Computed values

Zn2ZrY in Fm-3m, no. 225 was studied in HSE06 (remark: without LO-TO splitting), where its top zone-centre optical mode equals 189 cm⁻¹.

scheelite-type CaMoO4 in I41/a was studied in PBEsol, where its V/N equals 12.8 A^3/atom. When CaMoO4 (I41/a) is measured, the volume is 12.99 Å³/atom (298 K, diffraction).

Within r2SCAN, SnAu2Ba2 in Immm, no. 71 is found to have a minimum optical phonon frequency ω_min at the Γ point (imaginary modes negative) of 52.43 cm⁻¹.

InGaSe2I2 in Cm (+1.5% biaxial strain in the (010) plane) was studied in r2SCAN+D3(BJ), where its minimum optical phonon frequency ω_min at the Γ point (imaginary modes negative) equals 25.79 cm⁻¹.

Al7As5Sb2 in R3m, no. 160 (at 6 gigapascals) was studied in HSE06, where its computed smallest valence-to-conduction band gap at the same k-point equals 1.632 eV.

KRhSe2 in P-3m1 was studied in r2SCAN, where its m_e* equals 0.37 m_e.

Within r2SCAN, Pd2PtSc in P4/mmm, no. 123 (at 10 gigapascals) is found to have a dilatation ΔV/V of -4.845 %.

Au2HgSiSe2Te2 in Fmm2 was studied in r2SCAN+rVV10 (remark: doubtful: it includes the strain energy of another functional's geometry), where its heat of formation equals -0.08 eV/atom.